Calculated properties

GGA-PBEsol run on AmBr2 [P2_1/c, no. 14] (remark: without LO-TO splitting) finished: highest phonon wavenumber at q = 0 (without LO–TO splitting) = 147 cm^-1
GFN1-xTB (tight binding) run on Al4BPAs4 [Imm2, no. 44] (remark: without LO-TO splitting) finished: highest phonon wavenumber at q = 0 (without LO–TO splitting) = 559 cm^-1
GGA-PBEsol run on Cu2Cd2PSb [R3m] (remark: without LO-TO splitting) finished: highest phonon wavenumber at q = 0 (without LO–TO splitting) = 253 cm^-1
PET-MAD-S 1.6 (machine-learned potential) run on ordered Mg0.8Hg0.2Te [R-3m, no. 166] (remark: without LO-TO splitting) finished: highest phonon wavenumber at q = 0 (without LO–TO splitting) = 265 cm^-1
MACE-MPA-0 (machine-learned potential) run on Au2CdGeTe4 [Amm2, no. 38] (remark: without LO-TO splitting) finished: highest phonon wavenumber at q = 0 (without LO–TO splitting) = 152 cm^-1
r²SCAN run on MnPt5Sb [P4/mmm, no. 123] (remark: without LO-TO splitting) finished: highest phonon wavenumber at q = 0 (without LO–TO splitting) = 203 cm^-1
r²SCAN run on rock-salt TiN (remark: without LO-TO splitting) finished: highest phonon wavenumber at q = 0 (without LO–TO splitting) = 520 cm^-1
GGA-PBEsol run on Li2CN2 [I4/mmm, no. 139] (remark: without LO-TO splitting) finished: highest phonon wavenumber at q = 0 (without LO–TO splitting) = 2072 cm^-1 [measured: highest zone-centre phonon 2035 cm⁻¹ (powder, diffuse-reflectance FTIR)]
EAM (force field) run on CoPtNi4 [Pm, no. 6] (remark: without LO-TO splitting) finished: highest phonon wavenumber at q = 0 (without LO–TO splitting) = 302 cm^-1
HSE06+D3 run on alpha-KrF2 (remark: without LO-TO splitting) finished: highest phonon wavenumber at q = 0 (without LO–TO splitting) = 532 cm^-1
SevenNet-0 (machine-learned potential) run on Cs2PF6 [Fm-3m] (remark: without LO-TO splitting) finished: highest phonon wavenumber at q = 0 (without LO–TO splitting) = 749 cm^-1
rev-vdW-DF2 run on ordered InTe0.5Se0.5 [P6_3mc, no. 186] (remark: without LO-TO splitting) finished: highest phonon wavenumber at q = 0 (without LO–TO splitting) = 204 cm^-1
PET-MAD-S 1.6 (machine-learned potential) run on PbInAlF6 [P312, no. 149] (remark: without LO-TO splitting) finished: highest phonon wavenumber at q = 0 (without LO–TO splitting) = 545 cm^-1
MACE-MPA-0 (machine-learned potential) run on YRu12B6 [R-3m] (remark: without LO-TO splitting) finished: highest phonon wavenumber at q = 0 (without LO–TO splitting) = 547 cm^-1
MACE-MPA-0 (machine-learned potential) run on RhCu6 [Fmmm, no. 69] (remark: without LO-TO splitting) finished: highest phonon wavenumber at q = 0 (without LO–TO splitting) = 239 cm^-1
HSE run on MnPt2Al [Cmmm, no. 65] (remark: not the ground state; without LO-TO splitting) finished: highest phonon wavenumber at q = 0 (without LO–TO splitting) = 283 cm^-1
MACE-MPA-0 (machine-learned potential) run on CsZrI3 [P63/mmc] (remark: without LO-TO splitting) finished: highest phonon wavenumber at q = 0 (without LO–TO splitting) = 144 cm^-1
PET-OMat-S (machine-learned potential) run on CoRh3P4S4 [R3, no. 146] (remark: without LO-TO splitting) finished: highest phonon wavenumber at q = 0 (without LO–TO splitting) = 453 cm^-1
GGA-PBEsol run on Fe4Pt3Mn [Pmmm] (remark: without LO-TO splitting) finished: highest phonon wavenumber at q = 0 (without LO–TO splitting) = 279 cm^-1
PET-OMat-S (machine-learned potential) run on Bi5As4Te [Immm, no. 71] (remark: without LO-TO splitting) finished: highest phonon wavenumber at q = 0 (without LO–TO splitting) = 153 cm^-1
EAM (force field) run on Fe4Co6Pd5Pt [P-1, no. 2] (remark: without LO-TO splitting) finished: highest phonon wavenumber at q = 0 (without LO–TO splitting) = 285 cm^-1
DFT-LDA run on HfCrIr6 [P4/mmm, no. 123] (remark: without LO-TO splitting) finished: highest phonon wavenumber at q = 0 (without LO–TO splitting) = 212 cm^-1
r²SCAN run on Bi2CN2O2 [P-3m1, no. 164] (remark: without LO-TO splitting) finished: highest phonon wavenumber at q = 0 (without LO–TO splitting) = 2079 cm^-1
PET-OMat-S (machine-learned potential) run on TiNbV2N4 [P4/mmm, no. 123] (remark: without LO-TO splitting) finished: highest phonon wavenumber at q = 0 (without LO–TO splitting) = 575 cm^-1
GGA-PBEsol run on LiHS [Pmc2_1, no. 26] (remark: without LO-TO splitting) finished: highest phonon wavenumber at q = 0 (without LO–TO splitting) = 2571 cm^-1
EAM (force field) run on MoPt4 [R-3m] (remark: without LO-TO splitting) finished: highest phonon wavenumber at q = 0 (without LO–TO splitting) = 180 cm^-1
CHGNet 0.3.0 (machine-learned potential) run on Np [P4/nmm], +1% biaxial strain in the (001) plane (remark: doubtful: it relaxed to a cell whose proportions differ from the given one's by over 8%; without LO-TO splitting) finished: highest phonon wavenumber at q = 0 (without LO–TO splitting) = 131 cm^-1
HSE06+D3(BJ) run on C6H14N2Te10 [P-1, no. 2] (remark: without LO-TO splitting) finished: highest phonon wavenumber at q = 0 (without LO–TO splitting) = 3050 cm^-1
GGA-PBEsol run on TaNb2MoC4 [Cm, no. 8] (remark: without LO-TO splitting) finished: highest phonon wavenumber at q = 0 (without LO–TO splitting) = 689 cm^-1
r²SCAN run on Na2Ba2UO2S4 [P-1] (remark: without LO-TO splitting) finished: highest phonon wavenumber at q = 0 (without LO–TO splitting) = 680 cm^-1
PET-OMat-S (machine-learned potential) run on Nb2PtAg3 [Pmm2, no. 25] (remark: without LO-TO splitting) finished: highest phonon wavenumber at q = 0 (without LO–TO splitting) = 209 cm^-1
PET-OMAD-S (machine-learned potential) run on NaAlSiS4 [I-4, no. 82] (remark: without LO-TO splitting) finished: highest phonon wavenumber at q = 0 (without LO–TO splitting) = 522 cm^-1